orthorhombic silver copper sulfide AgCuS (100) surface (space group Cmcm), 3.9 Å film | PBE | EA 3.0 eV
monoclinic Hf5C2N3 (space group C2/m), point defect B_{N} (site 1 of 2), 1 in 9 | PBE | substitution energy 2.3 eV
beta-Ga2O3 (110) surface, 6.0 Å film | PBE (remark: doubtful: the cells may differ in a second way, such as a distortion that only some of them made, so their differences needn't come from the stated change) | E_surf 1.0 J m⁻²
BN (space group P-6m2), sheet, 1 layer | LDA | formation energy -1.5 eV per atom
B2 TiZn | MACE-MPA-0 (machine-learned potential) | V/N 15 A^3/atom
orthorhombic gallium aluminum arsenide GaAl2As3 (space group Imm2) | PBEsol | unit-cell edge length a 4.026 Å | cell length b 12.06 Å | unit-cell edge length c 5.680 Å
tetragonal SnSi3Ge4 (space group P-4m2) | PBEsol | theoretical E_gap (HOMO-LUMO) 0.186 eV
orthorhombic Mn-Fe-Co-Ni compound MnFeCoNi (110) surface (space group Pmm2), 4.0 Å film | PET-OMat-S (machine-learned potential) | E_surf 2.1 J m⁻²
trigonal Ti3Pt3Ge2Si (space group P3m1) | PET-OMat-S (machine-learned potential) | bulk modulus 159 GPa
P, point defect Sb_{P} in a sheet, 5.56% Sb | LDA (remark: doubtful) | ionization energy 6.2 eV
LiPd7 (space group Fm-3m) | r2SCAN (remark: doubtful) | DOS within ~0.4 eV of EF 1.110 states/eV per atom
chromium selenide CrSe2, ultrathin sheet | LDA | workfunction 5.6 eV
β-Si3N4 (0001) surface, 7.3 Å film | LDA | theoretical direct gap Eg,dir 1.931 eV; vs observed: bulk Si3N4 (γ, spinel, Fd-3m): band gap = 5.05 eV (direct)
monoclinic Si7Ge (space group Cm), point defect Ga_{Ge}, 1 in 4 | SevenNet-0 (machine-learned potential) | substitution energy 0.2 eV
Mo2S3Se (space group Pmm2), neutral S vacancy (site 2 of 3), 24-atom cell | HSE06@PBE | theoretical widest DOS gap near the Fermi level EF 0.751 eV | theoretical E_gap (HOMO-LUMO) 0.751 eV; vs observed: Mo2S3Se (alloy, P63/mmc): optical gap = 1.79 eV (1 layer, photoluminescence)
SrCaSn (space group Pnma) | PET-OMat-S (machine-learned potential) | formation energy -0.7 eV per atom
Pt-Ni compound PtNi3, (111)-cut slab, about 8 Å thick, with Mn for the outermost Pt | PBE | DOS within ~0.2 eV of EF 1.275 states/eV per atom | spin polarization near EF -67.95 % | maximum atom-resolved spin moment 3.721 Bohr magnetons
wilkmanite (Ni3Se4) (space group C2/m), (110) surface, 3.5 Å film | PBE | workfunction 5.0 eV
monoclinic tin germanide SnGe (space group P21/m), point defect V_{Ge}^0 (next to 1 Ge and 3 Sn), 24-atom cell | PBE | DOS within ~0.4 eV of EF 0.321 states/eV per atom
trigonal Al3PAs2 (11-20) surface (space group P3m1), 8.0 Å film | PBE+D3 | ionization energy 5.5 eV
cubic titanium silicide TiSi (110) surface (space group Fm-3m), 10.7 Å film | PBEsol | workfunction 4.5 eV
chalcopyrite CuInSe2 (110) surface (space group I-42d), 6.1 Å film | HSE06 | theoretical direct gap Eg,dir 1.890 eV; vs observed: bulk CuInSe2 (chalcopyrite, I-42d): band gap = 1.04 eV
trigonal tin oxide SnO2 (0001) surface (space group P3221), 6.4 Å film | HSE06@PBE | theoretical band gap 2.9 eV; vs observed: bulk SnO2 (P42/mnm): band gap = 3.6 eV (300 K, optical)
orthorhombic Ti2N2FBr (space group Pmm2), ultrathin sheet, 1 layer | SevenNet-0+D3(BJ) (machine-learned potential) | cleavage energy Ecl 0.3 J m⁻²